Calculated properties

rSCAN predicts that the Zr-Ni-Al compound ZrNi6Al (space group P4/mmm) (remark: doubtful: it includes the strain energy of another functional's geometry) has an energy of formation of -0.4 eV per atom.
PBEsol gives ordered Sn0.2Si0.8 (space group C2/m) a bulk modulus of 79 GPa.
MACE-MPA-0 (machine-learned potential) predicts that the Sr-Pt-Co compound Sr2PtCo3 (space group R-3m) has an energy of formation of 0.0 eV per atom.
SCAN gives cesium sodium telluride (CsNaTe) (space group P-6m2) a mean electron mass of 0.27 electron masses.
r2SCAN gives Sr2MgMoO6 (space group Fm-3m) a static permittivity of 30.
r2SCAN gives magnesium zirconium nitride (MgZr3N) (space group Pmmm) an energy of formation of -0.8 eV per atom.
PBEsol predicts that the Cu-Ga-Sn compound CuGaSn (space group F-43m) has an elastic constant C44 of 21.63 GPa, a Drude plasma energy (mean over directions) of 8.289 eV, a resistivity times mean free path, ρλ (mean over directions) of 8.698 10⁻¹⁶ Ω m², a Poisson's ratio (Hill average) of 0.370, a longitudinal speed of sound in a polycrystal of 3.845 km/s and a transverse speed of sound in a polycrystal of 1.746 km/s.
r2SCAN+D4 gives Ag3SbS2Se2 (space group C2) (remark: doubtful: the gap is so narrow that the bands may be inverted) a mean electron mass of 0.06 electron masses.
When FeAl (Pm-3m) is measured, the ordered moment is 0 μB (for Fe). r2SCAN+rVV10 gives iron monoaluminide (FeAl) (space group Pm-3m) a density of states within about 0.4 eV of the Fermi level of 1.023 states/eV per atom, a spin polarisation near the Fermi level of -79.41 % and a largest spin moment on one atom of 0.848 μB.
r2SCAN gives the Ti-Hf-Rh compound Ti2HfRh3 (space group P4/mmm) (lattice parameters set to Ti2NbRh3 values) a calculated band gap of 0.0 eV.
AM05 predicts that beryllium cadmium sulfide (BeCd3S4) (space group P-43m) ((001) plane strained biaxially by +0.5%) has a calculated smallest direct gap of 1.705 eV.
GFN1-xTB (tight binding) gives ordered AlAs0.8Sb0.2 (space group I-4) (remark: without LO-TO splitting) a top optical phonon of 354 cm⁻¹.
vdW-DF2 predicts that YNa2AsO4 (space group P2/m) has an energy of formation of -2.3 eV per atom.
QSGW predicts that Au2S (space group Pn-3m) has a calculated smallest direct gap of 3.969 eV.
r2SCAN-L gives WMoO4 (space group Cmmm) (-0.75% uniaxial strain along [001]) a volume of 11 Å³ per atom.
r2SCAN+SOC gives the Cu-Pt-Ga compound Cu3PtGa4 (space group P4/mmm) an energy of formation of -0.1 eV per atom.
PBEsol gives the Ta-Pd-Cu compound TaPdCu (space group P-6m2) a resistivity at 300 K of 23 μΩ cm.
LDA gives aluminum lead telluride (AlPbTe3) (space group P-31m) a volume of 30 Å³ per atom.
As measured, InP (F-43m) has a band gap of 1.35 eV (300 K). HISS predicts that B1 indium phosphide has a calculated band gap of 0.0 eV.
PET-OMat-S (machine-learned potential) predicts that the Mg-Al compound Mg3Al (space group Pm-3m) has a volume of 21 Å³ per atom.
r2SCAN+rVV10 predicts that the W-Ru-Co-Ni compound WRuCoNi (space group Pmmm) has a net moment of 0.3 μB per atom.
HSE06 predicts that the Ti-Cu-Ag compound Ti4CuAg (space group P4/mmm) (remark: doubtful: it includes the strain energy of another functional's geometry) has an energy of formation of -0.1 eV per atom.
PET-OMat-S (machine-learned potential) gives the Mo-V compound MoV (space group Pm-3m) a bulk modulus of 218 GPa.
SOGGA predicts that AgKPo (space group P4/nmm) has an energy of formation of -0.4 eV per atom.
BLYP predicts that ordered Mg0.8Zn0.2S0.6Se0.4 (space group Cm) has a mean electron mass of 0.22 electron masses.
r2SCAN predicts that niobium nickel germanide (NbNiGe) (space group P4/nmm) (lattice parameters set to ZrNiGe values) has a mean distance to the nearest neighbour of 2.549 Å and a mean distance from the Nb site to its 9 nearest neighbours of 2.826 Å.
r2SCAN+D3(BJ) predicts that Ag2Au2Br3Cl5 (space group P1) has a mean electron mass of 1.01 electron masses.
PET-OMAD-S (machine-learned potential) predicts that gold tin antimonide (AuSn2Sb) (space group R-3m) has a lowest optical phonon at the zone centre (negative if imaginary) of 70.67 cm⁻¹.
GLLB-SC gives MgZn2S3 (space group P63mc) a calculated band gap of 4.1 eV.
rVV10 gives ordered Zr0.5Hf0.5Se2 (space group P2/m) a volume of 26 Å³ per atom.
HSE06 gives BaAlNiGe2 (space group F222) a volume of 20 Å³ per atom.
PBEsol gives Al4GeHfO10 (space group Amm2) a mean electron mass of 0.51 electron masses.